HfSnS2Se2 [No. 6] was studied in SevenNet-0+D3(BJ) (machine-learned potential), where its volume equals 23.0 Å³/atom.

In experiments on K3SbS4 (Cmc21), the volume is 29.12 Å³/atom (diffraction). potassium tetrathioantimonate (K3SbS4) [No. 217] was studied in PBEsol, where its volume equals 28.2 Å³/atom.